When Pd3Ti (P63/mmc) is measured, a = 5.49 Å (hP16).
Q: What does rev-vdW-DF2 give for Ni3Ti-type Pd3Ti?
A: The cell parameter a is 5.512 Å and the c-axis lattice parameter is 9.003 Å.

In experiments on In6S7 (P21/m), a = 9.088 Å (on the paper's own axes).
Task: estimate the HSEsol result for hexaindium heptasulfide (space group P2_1/m).
Answer: cell parameter a 9.047 Å, lattice parameter b 3.864 Å, c-axis lattice parameter 17.132 Å and angle between the a and c axes 101.85 degrees

As measured, CaZrO3 (Pm-3m) has a = 4.02 Å (diffraction).
Task: estimate the r2SCAN+rVV10 result for cubic calcium zirconate.
Answer: cell parameter a 4.103 Å

Experimentally, GeS2 (P21/c) has a = 6.695, b = 16.037, c = 11.423 Å (monoclinic layered, single crystal, 300 K, single-crystal X-ray diffraction, on the paper's own axes).
Task: estimate the r²SCAN result for β-germanium disulfide (space group P2_1/c).
Answer: cell parameter a 6.786 Å, lattice parameter b 16.305 Å, c-axis lattice parameter 12.121 Å and angle between the a and c axes 91.03 degrees

In experiments on EuZnGeS4 (Fddd), a = 12.234, b = 20.398, c = 20.682 Å (296 K, diffraction, on the paper's own axes).
Task: estimate the HSE06+D3 result for EuZnGeS4 (space group Fddd).
Answer: cell parameter a 12.040 Å, lattice parameter b 20.349 Å and c-axis lattice parameter 20.165 Å

Experiment gives Ag7AsS6 (P213) a = 10.475 Å (diffraction).
Task: estimate the HSE06 result for argyrodite-type Ag7AsS6.
Answer: cell parameter a 10.512 Å

In experiments on Lu2O3 (Ia-3), a = 10.391 Å.
Task: estimate the HSEsol result for bixbyite lutetium oxide.
Answer: cell parameter a 10.305 Å

In experiments on GaAs (F-43m), a = 5.653 Å (cubic).
Q: What does r2SCAN0 give for cubic gallium arsenide?
A: The cell parameter a is 5.641 Å.

Experimentally, CoSe2 (Pa-3) has a = 5.87 Å (trogtalite).
Q: What does OFR2 give for cubic cobalt diselenide?
A: The cell parameter a is 5.803 Å.

In experiments on Ag2SO4 (Fddd), a = 5.796, b = 10.224, c = 12.667 Å (diffraction, on the paper's own axes).
Q: What does r²SCAN give for orthorhombic Ag2SO4 (space group Fddd)?
A: The cell parameter a is 5.573 Å, the lattice parameter b is 10.963 Å and the c-axis lattice parameter is 12.541 Å.

As measured, BiB3O6 (C2) has a = 7.12, b = 4.995, c = 6.508 Å (four-circle X-ray diffraction, on the paper's own axes).
Task: estimate the rev-vdW-DF2 result for alpha-bismuth triborate.
Answer: cell parameter a 7.205 Å, lattice parameter b 4.945 Å, c-axis lattice parameter 6.549 Å and angle between the a and c axes 104.88 degrees

Q: What does rev-vdW-DF2 give for Cs2In2Te6O16 (space group P-1)?
A: The cell parameter a is 5.842 Å, the lattice parameter b is 7.767 Å, the c-axis lattice parameter is 11.274 Å, the interaxial angle alpha is 79.55 degrees, the angle between the a and c axes is 89.37 degrees and the γ is 69.03 degrees.

Measurements on PbCl2 (Pnma) find a = 7.605 Å (compiled crystal data, on the paper's own axes).
Task: estimate the vdW-DF2 result for cotunnite (lead chloride) (space group Pnma).
Answer: cell parameter a 7.883 Å, lattice parameter b 4.687 Å and c-axis lattice parameter 9.420 Å

In the lab, PtMo (Pmma) shows a = 4.475, b = 2.729, c = 4.914 Å (on the paper's own axes).
Q: What does AM05 give for PtMo (space group Pmma)?
A: The cell parameter a is 4.446 Å, the lattice parameter b is 2.713 Å and the c-axis lattice parameter is 4.903 Å.

Task: estimate the vdW-DF2 result for RbBa2P5O15 (space group Pc).
Answer: cell parameter a 8.863 Å, lattice parameter b 7.451 Å, c-axis lattice parameter 14.124 Å and angle between the a and c axes 128.39 degrees

Experimentally, TiSe2 (P-3m1) has a = 3.541, c = 5.986 Å (CdI2 type).
Q: What does r2SCAN+rVV10 give for 1T-titanium diselenide?
A: The cell parameter a is 3.543 Å and the c-axis lattice parameter is 6.083 Å.

In experiments on CoF2 (P42/mnm), a = 4.669, c = 3.196 Å (rutile).
Task: estimate the RPBE result for CoF2 (space group P42/mnm).
Answer: cell parameter a 4.832 Å and c-axis lattice parameter 3.251 Å

Experiment gives Mn7SiO12 (I41/acd) a = 9.408 Å (braunite).
Task: estimate the r2SCANh result for braunite Mn7SiO12.
Answer: cell parameter a 9.422 Å and c-axis lattice parameter 18.643 Å

Experimentally, PtTe (R-3m) has a = 3.963, c = 19.98 Å (diffraction).
Q: What does optB86b-vdW give for PtTe (space group R-3m)?
A: The cell parameter a is 3.990 Å and the c-axis lattice parameter is 20.152 Å.

In experiments on Sb (R-3m), a = 4.307, c = 11.273 Å (rhombohedral, hexagonal axes).
Q: What does r2SCAN+D4 give for rhombohedral antimony?
A: The cell parameter a is 4.327 Å and the c-axis lattice parameter is 11.399 Å.

Experiment gives Cu3NbS4 (P-43m) a = 5.5 Å (294 K, diffraction).
Q: What does r2SCANh give for sulvanite copper niobium sulfide (space group P-43m)?
A: The cell parameter a is 5.498 Å.

Task: estimate the r2SCAN+D4 result for cesium hydroxide (space group Cmc2_1).
Answer: cell parameter a 4.316 Å, lattice parameter b 11.379 Å and c-axis lattice parameter 4.474 Å

As measured, Ge3N4 (P63/m) has a = 8.028, c = 3.077 Å (β).
Q: What does vdW-DF3-opt2 give for phenacite-type germanium nitride?
A: The cell parameter a is 8.085 Å and the c-axis lattice parameter is 3.097 Å.

In the lab, CaTe (Fm-3m) shows a = 6.345 Å (rocksalt).
Task: estimate the GGA-PBE result for NaCl-type calcium telluride.
Answer: cell parameter a 6.397 Å